Calculated properties

With DFT (r2SCAN), we obtain for Pt14CuGe (C2/m) (no spin) a mean atomic volume of 15.1 A^3/atom.

With hybrid DFT (HSE06), we obtain for tetragonal Ti2GeO6 (I4_1/amd) a mean atomic volume of 11.0 A^3/atom.

With r2SCAN+rVV10, we obtain for rhombohedral YInS2 (R-3m) a mean atomic volume of 25.3 A^3/atom.

With r2SCAN+U+rVV10, we obtain for Cu5Al5GeO12 (P2/m) a mean atomic volume of 10.3 A^3/atom.

With DFT (r2SCAN), we obtain for MoRu (P-3m1) a mean atomic volume of 14.7 A^3/atom.

With DFT (r2SCAN), we obtain for rhombohedral Nb7In2C6 (R-3m) a mean atomic volume of 13.4 A^3/atom.

With vdW-DF3-opt2, we obtain for KCu2Sb (C2/m) a mean atomic volume of 26.5 A^3/atom.

Calculations on SiAs (P63/mmc) with DFT (r2SCAN) yield a mean atomic volume of 23.9 A^3/atom.

Calculations on cubic FeBe (Pm-3m) (without spin polarization) with DFT (r2SCAN) yield a mean atomic volume of 8.7 A^3/atom.

Calculations on orthorhombic YMg2 (Cmcm) with DFT (r2SCAN) yield a mean atomic volume of 25.5 A^3/atom. Measurements on YMg2 (P63/mmc) find a volume of 25.47 Å³/atom (diffraction).

Calculations on CsRbSnGeI4Br2 (P21) with r2SCAN+rVV10 yield a mean atomic volume of 40.9 A^3/atom.

Calculations on monoclinic C3Bi2Se2 (C2/m) (without spin polarization) with DFT (r2SCAN) yield a mean atomic volume of 22.6 A^3/atom.